Within DFT (r2SCAN), RbAuF6 in R-3 is found to have a bulk modulus K of 18 GPa.
triclinic InPS4 in P-1 was studied in r2SCAN+rVV10, where its bulk modulus K equals 20 GPa.
Ca2AgAu2Zn in Ibam was studied in DFT (r2SCAN), where its bulk modulus K equals 61 GPa.
Within DFT (r2SCAN), tetragonal Ti2Fe2Co2GaAl in P-4m2 is found to have a bulk modulus K of 210 GPa.
CoCN2 in P63/mmc was studied in DFT (r2SCAN), where its bulk modulus K equals 124 GPa.
Within DFT (r2SCAN), RhPt7Cu4 in P-3m1 is found to have a bulk modulus K of 233 GPa.
Within DFT (r2SCAN), YAgZn11 in C2/m is found to have a bulk modulus K of 95 GPa.
Within r2SCAN+rVV10, BaVP in P4/nmm is found to have a bulk modulus K of 34 GPa.
Within DFT (r2SCAN), LaYIn3 in Cmcm is found to have a bulk modulus K of 56 GPa.
Within DFT (r2SCAN), CuTe2 in Pa-3 is found to have a bulk modulus K of 55 GPa.
cubic Y-Mg-Pd-In compound YMgPdIn in F-43m was studied in DFT (r2SCAN), where its bulk modulus K equals 76 GPa.
orthorhombic RbMoO2(AsO4) in Fddd was studied in DFT (r2SCAN), where its bulk modulus K equals 40 GPa.
Within DFT (r2SCAN), monoclinic Na2Nb4O11 (sodium niobium oxide) in Cc is found to have a bulk modulus K of 132 GPa.
Within r2SCAN+rVV10, tetragonal Ca4SnTe5 (calcium tin telluride) in I4/mmm is found to have a bulk modulus K of 43 GPa.
Pt2AuZn3 in P4/mmm was studied in DFT (r2SCAN), where its bulk modulus K equals 169 GPa.
tetragonal KLiZnS2 (potassium lithium zinc sulfide) in I-4m2 was studied in DFT (r2SCAN), where its bulk modulus K equals 34 GPa.
In experiments on Li (Im-3m), the bulk modulus is 11.5 GPa (compressibility). Within DFT (r2SCAN), cubic Li in Im-3m is found to have a bulk modulus K of 13 GPa.
Sc6Te2S in C2/m was studied in DFT (r2SCAN), where its bulk modulus K equals 77 GPa.
Measurements on MoTe2 (P63/mmc) find a bulk modulus of 39.4 GPa (by x-ray diffraction under pressure, on a powder). hexagonal MoTe2 (molybdenum telluride) in P-6m2 was studied in r2SCAN+rVV10, where its bulk modulus K equals 38 GPa.
orthorhombic Ta-Rh-Ir-Pd compound TaRhIrPd in Pmmm was studied in DFT (r2SCAN), where its bulk modulus K equals 286 GPa.
Within DFT (r2SCAN), Ca2PtZn2 in C2/m is found to have a bulk modulus K of 48 GPa.
tetragonal Zr-Rh-Ag compound Zr8Rh3Ag in P4/mmm was studied in DFT (r2SCAN), where its bulk modulus K equals 131 GPa.
tetragonal WCrMn2Fe2Al2 in P-4m2 was studied in DFT (r2SCAN), where its bulk modulus K equals 123 GPa.
orthorhombic Zr3SnN (zirconium tin nitride) in Cmcm was studied in DFT (r2SCAN), where its bulk modulus K equals 144 GPa.